First-principles data

1. orthorhombic B<sub>2</sub>FeRe (No. 38): SevenNet-l3i5 (machine-learned potential) enthalpy of formation -0.26 eV per atom
2. rhombohedral Ge<sub>3</sub>N<sub>8</sub>PbSi<sub>2</sub> (No. 166): r2SCAN (remark: doubtful: two programs disagree under PBEsol) enthalpy of formation 0.00 eV per atom
3. tetragonal H<sub>2</sub>LaO<sub>2</sub>Y (No. 115): r2SCAN enthalpy of formation -2.43 eV per atom
4. orthorhombic SiSr (No. 62): PBEsol enthalpy of formation -0.51 eV per atom; vs experimental value: SiSr (Cmcm): formation enthalpy -103.4 kJ/mol (powder, 298 K, Knudsen effusion mass spectrometry and weight loss)
5. monoclinic As<sub>5</sub>Cu<sub>2</sub>Ge<sub>4</sub>Sb (No. 8): HSE06 enthalpy of formation -0.03 eV per atom
6. Sr2GeTe2F2 (P-4m2): r2SCAN enthalpy of formation -2.32 eV per atom
7. tetragonal AuCuSe<sub>4</sub>SiZn (No. 82): PET-MAD-S 1.6 (machine-learned potential) enthalpy of formation -0.38 eV per atom
8. orthorhombic O<sub>4</sub>PtZn<sub>2</sub> (No. 65): HSE06 (remark: doubtful: it includes the strain energy of another functional's geometry) enthalpy of formation -1.06 eV per atom
9. orthorhombic HgP<sub>2</sub> (No. 33): MS-PBEl enthalpy of formation 0.02 eV per atom
10. rhombohedral Hf<sub>3</sub>S<sub>3</sub>Se<sub>2</sub>Te (No. 146): HSE06+D3(BJ) enthalpy of formation -1.60 eV per atom
11. Rb4Li4TeSe3 (I4mm): HSE06 enthalpy of formation -1.26 eV per atom
12. tetragonal OPbSnSr<sub>2</sub> (No. 123): HSE06 enthalpy of formation -1.18 eV per atom
13. tetragonal OSbSe (No. 139): HSE06 enthalpy of formation -0.57 eV per atom
14. tetragonal Cu<sub>4</sub>Ni<sub>2</sub>Y (No. 139): r2SCAN+rVV10 enthalpy of formation -0.14 eV per atom
15. tetragonal Cu<sub>2</sub>LaPt<sub>2</sub> (No. 123): r2SCAN enthalpy of formation -0.67 eV per atom
16. Ga4Se5S (Cm): HSE06+D3(BJ) enthalpy of formation -0.66 eV per atom
17. K2PtAs2 (Cmcm): HSE06 enthalpy of formation -0.62 eV per atom
18. stannite Ag<sub>2</sub>S<sub>4</sub>SiZn: MACE-MPA-0 (machine-learned potential) enthalpy of formation -0.47 eV per atom
19. tetragonal AlFeRh<sub>2</sub> (No. 123): AM05 (remark: doubtful: it includes the strain energy of another functional's geometry) enthalpy of formation -0.54 eV per atom
20. trigonal IrLa<sub>2</sub> (No. 164): r2SCAN enthalpy of formation -0.67 eV per atom
21. orthorhombic Cd<sub>5</sub>S<sub>4</sub>Se<sub>2</sub>Zn (No. 25): SCAN (remark: doubtful: it includes the strain energy of another functional's geometry) enthalpy of formation -0.78 eV per atom
22. monoclinic Ba<sub>2</sub>In<sub>3</sub>Zn (No. 8): PET-MAD-S 1.6 (machine-learned potential) enthalpy of formation -0.57 eV per atom
23. hexagonal AgAuLi<sub>6</sub>O<sub>2</sub> (No. 187): SevenNet-0 (machine-learned potential) enthalpy of formation -0.92 eV per atom
24. cubic ordered Al<sub>0.25</sub>In<sub>0.75</sub>Sb (No. 215): PBEsol enthalpy of formation -0.08 eV per atom
25. orthorhombic Ca<sub>2</sub>O<sub>4</sub>Si (No. 70): LDA enthalpy of formation -3.46 eV per atom; vs experimental value: Ca2O4Si (larnite, P21/c): formation enthalpy -2319.6 kJ/mol (298 K)
26. cubic Zn<sub>3</sub>Zr (No. 221): rev-vdW-DF2 (remark: doubtful: it includes the strain energy of another functional's geometry) enthalpy of formation -0.27 eV per atom
27. tetragonal Cd<sub>4</sub>ScZr<sub>3</sub> (No. 107): HSE06 enthalpy of formation -0.18 eV per atom
28. monoclinic C<sub>4</sub>Ge<sub>3</sub>Pb (No. 6): LDA enthalpy of formation 0.90 eV per atom
29. trigonal As<sub>2</sub>Li<sub>3</sub>Sc (No. 164): HSE06 (remark: doubtful: it includes the strain energy of another functional's geometry) enthalpy of formation -1.06 eV per atom
30. cubic PdRuSc<sub>2</sub> (No. 225): r2SCAN+SOC enthalpy of formation -0.82 eV per atom
31. monoclinic BiNbO<sub>6</sub>Pb<sub>2</sub> (No. 12): WC (remark: doubtful: it includes the strain energy of another functional's geometry) enthalpy of formation -1.71 eV per atom
32. monoclinic CdCu<sub>2</sub>Se<sub>3</sub>SiTe (No. 8): r2SCAN enthalpy of formation -0.40 eV per atom